Computed values

trigonal cadmium(II) chloride [#164] / PBE+D3(BJ) / atomic volume 25.0 Å^3/atom [experimental value: CdCl2 (R-3m): volume = 24.94 Å³/atom (diffraction)]
tetragonal MgSnZn8O10 [#81] / GGA-PBEsol / atomic volume 12.4 Å^3/atom
monoclinic Y3Sc3FeSbP [#6] / GGA-PBEsol / atomic volume 21.8 Å^3/atom
hexagonal GeSb2Te4 [R-3m] / GGA-PBE / atomic volume 30.4 Å^3/atom
orthorhombic PdSn4 [#68] / LDA / atomic volume 23.4 Å^3/atom [experimental value: volume = 23.55 Å³/atom (diffraction)]
Ag3Ga [R-3m] / GGA-PBEsol / atomic volume 16.4 Å^3/atom
monoclinic Al5GaAs2Sb4 [#5] / PET-OMat-S (machine-learned potential) / atomic volume 27.9 Å^3/atom
trigonal SnPb3C2Ge2 [#156] / GGA-PBE / atomic volume 25.2 Å^3/atom
GaAlSe3 [Cm] / GGA-PBEsol / atomic volume 22.1 Å^3/atom
ZnCdTe2 [P4/mmm] / r²SCAN / atomic volume 26.0 Å^3/atom
Nb2Cr2CN [P4mm] / r²SCAN / atomic volume 11.3 Å^3/atom
tetragonal cadmium indium sulfide [#82] / r²SCAN / atomic volume 26.2 Å^3/atom [experimental value: CdIn2S4 (Fd-3m): volume = 22.48 Å³/atom (diffraction)]
cubic trisodium oxybromide [#221] / PET-MAD-S 1.6 (machine-learned potential) / atomic volume 18.7 Å^3/atom
tetragonal BaIr2P2 [#139] / GGA-PBEsol / atomic volume 19.4 Å^3/atom [experimental value: volume = 19.58 Å³/atom (diffraction)]
S [P4/mmm] / GGA-PBE / atomic volume 17.2 Å^3/atom [experimental value: S (Fddd): volume = 25.32 Å³/atom (diffraction)]
geikielite (magnesium metatitanate) / GGA-PBEsol / atomic volume 10.2 Å^3/atom [experimental value: volume = 10.25 Å³/atom (diffraction)]
Sc3In2N5 [Immm] / GGA-PBE / atomic volume 12.1 Å^3/atom
tetragonal ordered Hf0.5Zr0.5Ge0.5Si0.5O4 [#82] / GGA-PBEsol / atomic volume 10.1 Å^3/atom
L12 MnPt3 [#221] / GGA-PBE / atomic volume 15.2 Å^3/atom [experimental value: volume = 14.83 Å³/atom (diffraction)]
In3GaTe4 [I422] / PET-OMat-S (machine-learned potential) / atomic volume 32.6 Å^3/atom
monoclinic ZrSi2N4 [#11] / MACE-MPA-0+D3(BJ) (machine-learned potential) / atomic volume 12.3 Å^3/atom
trigonal Se [P3221] / PBE+D3(BJ) / atomic volume 24.2 Å^3/atom [experimental value: volume = 27.26 Å³/atom (diffraction)]
2H beta-gallium(II) selenide / PET-OMAD-S+D3(BJ) (machine-learned potential) / atomic volume 22.9 Å^3/atom [experimental value: volume = 24.13 Å³/atom (diffraction)]
rhombohedral rhodium aluminide [#166] / LAK / atomic volume 13.6 Å^3/atom
orthorhombic Mo3Al [#71] / GGA-PBE / atomic volume 15.6 Å^3/atom
CdHgSe2 [P3m1] / GGA-PBEsol / atomic volume 28.6 Å^3/atom
monoclinic ordered YSc0.5Al0.25In0.25N2 [#6] / MACE-MPA-0 (machine-learned potential) / atomic volume 12.9 Å^3/atom
Zn2SiO4 [Pbam] / rigid-ion Morse (force field) / atomic volume 9.2 Å^3/atom [experimental value: Zn2SiO4 (R-3): volume = 12.46 Å³/atom (diffraction)]
C49 hafnium disilicide [#63] / GGA-PBEsol / atomic volume 16.0 Å^3/atom [experimental value: volume = 16.23 Å³/atom (diffraction)]
α-molybdenum disilicide / LDA / atomic volume 13.1 Å^3/atom [experimental value: volume = 13.42 Å³/atom (diffraction)]
monoclinic ordered Sn0.25Si0.75 [#11] / r²SCAN / atomic volume 23.2 Å^3/atom
hexagonal Ga3PAs2 [#186] / PET-MAD-S 1.6+D3(BJ) (machine-learned potential) / atomic volume 21.6 Å^3/atom